We ran PBEsol on AuCu3-type ScIn3 (Pm-3m) and found that its average volume per atom is 22.0 Å³/atom. When it is measured, the volume is 22.18 Å³/atom (diffraction).
When rhombohedral ordered KO$_{3}$Br$_{0.5}$Cl$_{0.5}$ (R3m) is calculated with r²SCAN, the average volume per atom is 16.4 Å³/atom.
When zinc-blende ZnS (F-43m) ((001)-plane biaxial strain: +1.2%) is calculated with r²SCAN, the average volume per atom is 19.7 Å³/atom. In the lab, unstrained ZnS (F-43m) shows a volume of 19.84 Å³/atom (diffraction).
When trigonal Ga1 Ge1 H1 Sr1 (P3m1) is calculated with MACE-MPA-0 (machine-learned potential), the average volume per atom is 19.2 Å³/atom.
When cubic CoSe$_{2}$ (Pa-3) is calculated with PBEsol, the average volume per atom is 15.7 Å³/atom. Measurements on it find a volume of 16.76 Å³/atom (diffraction).
We ran PBE on rock-salt BP and found that its average volume per atom is 10.1 Å³/atom. In experiments on BP (F-43m), the volume is 11.77 Å³/atom (diffraction).
When cubic Ir1 Rh3 (Pm-3m) is calculated with PET-OMAD-S (machine-learned potential), the average volume per atom is 13.6 Å³/atom.
We ran vdW-DF2 on trigonal Mg$_{3}$Sb$_{2}$ and found that its average volume per atom is 28.8 Å³/atom. When it is measured, the volume is 26.18 Å³/atom (diffraction).
When BN (F-43m) (+0.5% biaxial strain in the (111) plane) is calculated with PBEsol, the average volume per atom is 5.9 Å³/atom. In experiments on unstrained BN (F-43m), the volume is 5.91 Å³/atom (diffraction).
We ran PBEsol on In1 P1 (under 8 GPa) and found that its average volume per atom is 23.0 Å³/atom. In experiments on In1 P1 (F-43m) at ambient pressure, the volume is 25.27 Å³/atom (diffraction).
When low quartz (SiO$_{2}$) is calculated with PET-OMat-S (machine-learned potential), the average volume per atom is 13.3 Å³/atom. In the lab, SiO2 (P3121) shows a volume of 12.56 Å³/atom (diffraction).
We ran rev-vdW-DF2 on Cu2O (Pn-3m) and found that its average volume per atom is 13.2 Å³/atom. In experiments on it, the volume is 12.97 Å³/atom (diffraction).
We ran PET-OMAD-S (machine-learned potential) on tetragonal B1 Ga1 P2 (P-4m2) and found that its average volume per atom is 15.4 Å³/atom.
We ran revPBE on trigonal C1 Mo1 Ti1 (P3m1) and found that its average volume per atom is 12.8 Å³/atom.
We ran WC on GaAlBAs3 (P3m1) (+2% biaxial strain in the (11-20) plane) and found that its average volume per atom is 20.4 Å³/atom.
We ran optB88-vdW on GaAlN2 (P3m1) (-1.2% biaxial strain in the (0001) plane) and found that its average volume per atom is 11.0 Å³/atom.